Calculated properties

| formula | space group | case | method | remark | cell volume per atom [Å3/atom] | observed |
|---|---|---|---|---|---|---|
| CdZn3Se3Te | Imm2 | - | DFT-r2SCAN | - | 25.6 | - |
| ZnMoO4 | C2/c | - | rVV10 | - | 12.3 | ZnMoO4 (P-1): volume 14.27 Å³/atom (diffraction) |
| SrCaIr2In8 | Pmm2 | - | DFT-PBEsol | - | 23.2 | - |
| Hg4ZnSe2Te3 | R3m | - | WC | - | 31.9 | - |
| Ru4PtCu3Al8 | Amm2 | - | DFT-PBEsol | - | 13.2 | - |
| Na4CuBr5 | R3m | - | DFT-PBEsol | - | 31.1 | - |
| Ta2WSiC4 | P3m1 | - | DFT-PBEsol | - | 12.7 | - |
| HfPo | Fm-3m | - | PET-MAD-S 1.6 (machine-learned potential) | - | 27.2 | HfPo (P63/mmc): volume 23.95 Å³/atom (diffraction) |
| AlB4N3P2 | R3m | - | DFT-PBEsol | - | 9.1 | - |
| C12H32N2O9 | C2 | - | HSE06+D3(BJ) | - | 8.0 | volume 8.25 Å³/atom (120 K, diffraction) |
| MoW2Se3Te3 | P3m1 | - | r2SCAN+rVV10 | - | 23.4 | - |
| TiIrCoPt | F-43m | - | optPBE-vdW | - | 14.6 | - |
| ordered As2Te1.5S1.5 | Cm | - | HSE06+D3 | - | 25.4 | - |
| GaB2As3 | P6_3mc | - | DFT-PBEsol | - | 16.3 | - |
| HgSe2 | Fm-3m | - | DFT-PBEsol | - | 24.6 | - |
| KAlSiO4 | I-4 | - | DFT-PBEsol | - | 15.4 | KAlSiO4 (P63): volume 14.32 Å³/atom (diffraction) |
| Sc2NbSbO8 | Cmmm | - | SevenNet-0 (machine-learned potential) | - | 12.3 | - |
| Co3Ni7 | C2/m | - | PET-OMat-S (machine-learned potential) | - | 10.8 | - |
| Rh8Au | I4/mmm | biaxially strained by -2% in the (001) plane | MACE-MPA-0 (machine-learned potential) | - | 14.2 | - |
| MgNi2Te3 | P6_322 | biaxially strained by +1.6% in the (0001) plane | DFT-r2SCAN | - | 21.2 | - |
| ReNi4Pd2Zn | P-4m2 | - | DFT-r2SCAN | - | 12.4 | - |
| Ti5Ta4Co | P4/mmm | - | DFT-r2SCAN | doubtful: it relaxed to a cell whose proportions differ from the given one's by over 8% | 16.8 | - |
| CdGeTeO6 | P312 | - | DFT-r2SCAN | - | 12.0 | - |
| Ga3Al2P4As | R3m | +1% biaxial strain in the (0001) plane | GFN1-xTB (tight binding) | - | 22.6 | - |
| CaAuSb | P6_3mc | biaxially strained by +2.4% in the (10-10) plane | DFT-PBEsol | - | 24.4 | unstrained CaAuSb (P63/mmc): volume 23.85 Å³/atom (diffraction) |
| Ba2WGaO6 | Fm-3m | - | rSCAN | - | 12.9 | - |
| ordered Hf0.75Zr0.25O2 | I-42m | - | PET-OMAD-S (machine-learned potential) | - | 10.9 | - |
| quaternary Heusler CrFeCoGe | F-43m | - | MACE-MPA-0 (machine-learned potential) | - | 11.7 | - |
| C2H6O6 | P2_1/c | P = 3 GPa | PET-MAD-S 1.6+D3(BJ) (machine-learned potential) | - | 7.2 | C2H6O6 (P21/c) at ambient pressure: volume 8.73 Å³/atom (100 K, diffraction) |
| Ni2Nb2Si3Ge | P4mm | - | AM05 | - | 13.4 | - |
| CdHg2S2Se | C2 | - | rev-vdW-DF2 | - | 24.5 | - |
| Zr3Ti3Sn2Ge | P-62m | - | r2SCAN+SOC | - | 19.9 | - |